compound, symmetry, system, method, remark, result, lab value
ε-FeSi, P213, -, SevenNet-0 (machine-learned potential), without LO-TO splitting, highest phonon wavenumber at q = 0 (without LO–TO splitting) 400 cm⁻¹, "highest zone-centre phonon = 436 cm⁻¹ (cubic B20, Raman scattering)"
Al1 Ga5 N6, "P3m1, no. 156", "(10-10) in-plane biaxial strain of -3.6%, no out-of-plane cell relaxation", PBE, -, strain energy E_s 43.28 meV atom⁻¹; mean in-plane stress (negative in compression) -17.90 GPa, -